Calculated properties

formula, space group, case, functional, result, experiment
Rb2Tl4O7, P-31m, (10-10) surface, r2SCAN+rVV10, specific surface energy 0.7 J/m2, -
Co₂Ga₉La, P6/mmm, -, DFT-PBEsol, calculated E_g 0.0 eV, -
ZnSc2S4, Fd-3m, (110) surface, DFT-r2SCAN, specific surface energy 0.9 J/m2, -
Al₄Ca₂O₁₁Y₂, Cm, -, DFT-r2SCAN, r2SCAN electronic dielectric constant 3.56, -
Na₂Ni₇O₁₄, P1̄, -, r2SCAN+U, formation energy -1.0 eV per atom, -
CdAl4O7, C2/c, (110) surface, DFT-r2SCAN, specific surface energy 1.6 J/m2, -
CdTe, -, -, B3LYP, calculated E_g 1.5 eV, band gap = 1.49 eV (300 K)
Ru₂ScTa, Fm3̄m, -, "r2SCAN, with independent particles", imaginary part of the film's refractive index at 365 nm 2.96; index of refraction of the film at 365 nm 3.74, -
AlPO4, I-4, -, r2SCAN+rVV10, volume per atom 15 Å3/atom, volume = 12.94 Å³/atom (diffraction)
KLuO₂, R3̄m, (0001) slab, DFT-r2SCAN, specific surface energy 0.8 J/m2, -
FeGe₂Mn₃, Ibam, -, "r2SCAN, from the optical spectrum", free-carrier plasma energy 2.90 eV, -
P₂Rb₂S₆, Immm, -, r2SCAN+rVV10, calculated E_g 2.0 eV, -
pyrite-type RhSe₂, Pa3̄, -, DFT-r2SCAN, B_0 123 GPa, -
Fe₇Ni₅, P4/mmm, -, DFT-r2SCAN, spectral width of the hyperbolic region 0.00 eV; C*_ab 4; L* value 83; CIELAB a* -2; CIELAB b* 4; smallest principal value of ħω_p 6.07 eV, -
NpPd₇, Fm3̄m, -, "PBEsol, at 300 K with vibrations", PBEsol volume at room temperature including vibrational effects 15.75 Å3/atom, -
Ti2NbAl, Cmcm, (001) surface, DFT-r2SCAN, WF 4.4 eV, -